Within LDA, ordered Cd<sub>0.2</sub>Zn<sub>0.8</sub>Te (R3m) is found to have a m<sub>h</sub>* (harmonic average over directions) of 0.225 m0.
TaWS<sub>2</sub>Se<sub>2</sub> (P3m1) (+1% equibiaxial strain in (0001)) was studied in r2SCAN+D3(BJ), where its lowest zone-center optical phonon frequency (negative if imaginary) equals 20.71 cm⁻¹.
KScMnCl6 (P312) was studied in r2SCAN+rVV10, where its volume per atom equals 27.2 Å^3/atom.
ScAgSn (P-6m2) was studied in r²SCAN, where its volume per atom equals 20.9 Å^3/atom. As measured, ScAgSn (P-62m) has a volume of 20.94 Å³/atom (293 K, diffraction).